Computed values

PW91 run on NaBi, (110) film, ≈12-Å-thick layer, film plane {100} in the underlying cubic frame, outermost Na exchanged for Li finished: work function φ = 3.82 eV
PBEsol run on ordered Si₀.₅Ge₀.₃₇₅Sn₀.₁₂₅ (space group Pm) finished: cell volume per atom = 22.6 Å³ per atom
r2SCAN run on (101̄0)-oriented MgAl surface (space group R3̄m), d_slab = 8.8 Å finished: work function φ = 3.83 eV
PBEsol run on (112̄0)-oriented CuPt-ordered In₀.₅Al₀.₅P surface (space group R3m), d_slab = 8.1 Å (remark: doubtful: it includes the strain energy of another functional's geometry) finished: γ_surf = 0.77 J m⁻²
r2SCAN run on NbSiAs (space group P4/nmm) finished: unit-cell edge length a = 3.504 Å, c-axis length = 7.919 Å [measured: a = 3.491, c = 7.899 Å]
r2SCAN+rVV10 run on Nb₂W₂Se₇Te (space group Cm) (remark: doubtful: it includes the strain energy of another functional's geometry) finished: formation energy from the elements = -0.70 eV atom⁻¹
optB86b-vdW run on NbOI₂ (space group C2), sheet, 1-layer slab finished: ionization potential (IP) = 5.40 eV
AM05 run on hexagonal GaP finished: computed band gap = 1.31 eV [measured: GaP (wurtzite, P63mc): band gap 2.13 eV (nanostructure, 4 K)]
PBE run on (001)-oriented Hf₃Co₂Ge₃ surface (space group Cmcm), d_slab = 13.2 Å finished: average DOS within approximately ±0.2 eV of the Fermi level = 0.719 states/eV per atom
PBEsol run on Bi2InSbTe6, sheet (remark: doubtful) finished: ionization potential (IP) = 5.08 eV
PBEsol run on (010)-oriented Li₄GeSiS₆ surface (space group Cm), d_slab = 17.7 Å finished: ionization potential (IP) = 5.94 eV
PBE+D3(BJ) run on CdI2-type CoO₂, sheet, 3 layers thick finished: average nearest-neighbor distance = 1.877 Å, thickness d from the bottommost to the topmost atom = 10.76 Å, average spacing between adjacent layers = 4.436 Å
rigid-ion Morse (force field) run on ordered Si₀.₇₅Ge₀.₂₅O₂ (space group P3m1) finished: cell volume per atom = 17.9 Å³ per atom
PBEsol run on RhB (space group P63/mmc), (10-10) surface, 8.7 Å film finished: work function φ = 4.42 eV
r2SCAN run on (101̄0)-oriented ZnO surface, d_slab = 5.6 Å finished: ionization potential (IP) = 5.95 eV [measured: ionisation energy 7.82 eV ((10-10) face)]
PBE+D3(BJ) run on (101̄0)-oriented AuCu₃Sn₄ surface (space group P3̄m1), d_slab = 7.4 Å finished: work function φ = 4.21 eV